{"formula": "orthorhombic Cr₆VSr₄O₁₆", "sg": "Imm2, #44", "xc": "PBE+U", "maximum atom-resolved spin moment [Bohr magnetons]": 2.880}
{"formula": "FeF2", "sg": "P42/mnm", "xc": "PBEsol", "maximum atom-resolved spin moment [Bohr magnetons]": 3.573, "experimental value": "ordered moment 4.05 μB (rutile, powder, for Fe, neutron diffraction)"}
{"formula": "orthorhombic FeAuNa₄O₅", "sg": "Cmcm, #63", "xc": "r²SCAN", "maximum atom-resolved spin moment [Bohr magnetons]": 4.010}
{"formula": "CoC₂N₂S₂", "case": "atomically thin sheet, +1% equibiaxial in-plane strain", "xc": "rSCAN", "maximum atom-resolved spin moment [Bohr magnetons]": 0.834}
{"formula": "rhombohedral NiCoMn₂Sb₂", "sg": "R3m, #160", "case": "-1.6% isotropic strain within the (112̄0) plane", "xc": "PBE", "maximum atom-resolved spin moment [Bohr magnetons]": 3.457, "strain energy per atom [meV atom⁻¹]": 5.567, "mean in-plane stress σ_∥ (positive = tensile) [GPa]": -3.376}
{"formula": "NiCl₂", "case": "atomically thin sheet", "xc": "r2SCAN+rVV10", "maximum atom-resolved spin moment [Bohr magnetons]": 1.592}
{"formula": "orthorhombic AgFe₃Ba₂O₆", "sg": "Fmmm, #69", "xc": "PBE+U", "maximum atom-resolved spin moment [Bohr magnetons]": 3.700}
{"formula": "Sc2BiFeO6", "sg": "Cm", "xc": "PBEsol", "maximum atom-resolved spin moment [Bohr magnetons]": 3.785}
{"formula": "tetragonal Mn₃Ba₂As₂O₂", "sg": "I4̄m2, #119", "case": "uniaxial strain ∥ [110]: -1%", "xc": "HSE06", "maximum atom-resolved spin moment [Bohr magnetons]": 3.959}
{"formula": "MoHfS₄", "case": "atomically thin sheet", "xc": "HSE06", "remark": "doubtful", "maximum atom-resolved spin moment [Bohr magnetons]": 1.457}
{"formula": "tetragonal spinel V₂CoO₄", "xc": "r²SCAN", "maximum atom-resolved spin moment [Bohr magnetons]": 2.610, "experimental value": "V2CoO4 (spinel, ferrimagnetic, Fd-3m): ordered moment 3.05 μB (for Co, 5 K, neutron diffraction)"}
{"formula": "cubic CrSi", "sg": "F4̄3m, #216", "xc": "PBE", "maximum atom-resolved spin moment [Bohr magnetons]": 2.132, "ΔE (vs. P213 phase) [meV atom⁻¹]": 1316}
{"formula": "alpha-FeBiO₃", "case": "7.5 GPa", "xc": "PBEsol", "maximum atom-resolved spin moment [Bohr magnetons]": 3.617, "experimental value": "FeBiO3 (perovskite, R3c) at ambient pressure: ordered moment 3.7 μB (for Fe, neutron diffraction)"}
{"formula": "orthorhombic TaCr₃RbO₉", "sg": "Pmn2₁, #31", "xc": "PBE+U", "maximum atom-resolved spin moment [Bohr magnetons]": 2.430}
{"formula": "rutile-type CoF₂", "case": "+1.6% isotropic strain within the (001) plane", "xc": "PW91", "maximum atom-resolved spin moment [Bohr magnetons]": 2.643, "strain energy per atom [meV atom⁻¹]": 2.048, "mean in-plane stress σ_∥ (positive = tensile) [GPa]": 2.039, "experimental value": "unstrained CoF2 (P42/mnm): ordered moment 2.57 μB (for Co, at a low temperature)"}
{"formula": "LiCr3O8", "sg": "Pnnm", "case": "spins alternating (001) planes", "xc": "r²SCAN", "maximum atom-resolved spin moment [Bohr magnetons]": 2.287, "energy relative to the FM-initialized state [meV per Cr atom]": -4.48}
{"formula": "GdYN2", "sg": "P-6m2", "case": "at 10 GPa", "xc": "r²SCAN", "maximum atom-resolved spin moment [Bohr magnetons]": 6.761}
{"formula": "tetragonal Ni₅LiO₅F", "sg": "P4/mmm, #123", "xc": "r²SCAN", "maximum atom-resolved spin moment [Bohr magnetons]": 1.600}
{"formula": "GdInN2", "sg": "R-3m", "case": "+3% biaxial strain in the (0001) plane, other dimensions held", "xc": "WC", "maximum atom-resolved spin moment [Bohr magnetons]": 6.902}
{"formula": "hexagonal MnBe₃NaF₉", "sg": "P6̄c2, #188", "xc": "PBE+U", "maximum atom-resolved spin moment [Bohr magnetons]": 4.700}
{"formula": "orthorhombic Sn₈Fe₃La₄", "sg": "Pmm2, #25", "xc": "PBE", "maximum atom-resolved spin moment [Bohr magnetons]": 1.870}
{"formula": "tetragonal MnCaSb₂", "sg": "I4/mmm, #139", "case": "8 GPa", "xc": "PBEsol0", "maximum atom-resolved spin moment [Bohr magnetons]": 4.151}
{"formula": "cubic MnO₂", "sg": "Fd3̄m, #227", "case": "-1.5% isotropic strain within the (001) plane", "xc": "PBEsol", "maximum atom-resolved spin moment [Bohr magnetons]": 2.801, "strain energy per atom [meV atom⁻¹]": 3.173, "mean in-plane stress σ_∥ (positive = tensile) [GPa]": -2.871, "experimental value": "unstrained MnO2 (rutile, P42/mnm): ordered moment 2.34 μB (for Mn, neutron scattering)"}
{"formula": "Gd2O3", "sg": "P-4m2", "xc": "WC", "maximum atom-resolved spin moment [Bohr magnetons]": 6.874}